Computed values

Crystal	Symmetry	System	Method	Remark	Average volume per atom [Å³/atom]	observed
Al3NiPt	P3m1, #156	-	r2SCAN	-	14.8	-
Ti8Mn3Ag	P4/mmm, #123	-	HSE06	-	15.2	-
alpha-TiAu	-	-	vdW-DF	-	17.9	TiAu (Pm-3m): volume 17.23 Å³/atom (diffraction)
Zr6IrSb2	P-62m, #189	-2.4% biaxial strain in the (0001) plane	PBEsol	-	20.7	-
CoNiV2Sb4	P-3m1, #164	+1.5% biaxial strain in the (0001) plane	PET-OMAD-S (machine-learned potential)	-	18.0	-
VSn	P213, #198	-	BEEF-vdW	-	18.1	-
CaLaSe2	P4/mmm, #123	-1.5% biaxial strain in the (001) plane	PET-MAD-S 1.6 (machine-learned potential)	-	26.7	-
CaMg2CrSe4	Fmmm, #69	-	MACE-MPA-0 (machine-learned potential)	not the ground state	21.8	-
Sn3Ge2SiN8	R3m	-	HSE06	-	11.1	-
PbSnSeTe	P3m1, #156	-	rVV10	-	37.7	-
Cu2IrAl3	P4/mmm, #123	-	r2SCAN	-	13.1	-
Ti2TaCu6	P6/mmm	-	r2SCAN	-	13.2	-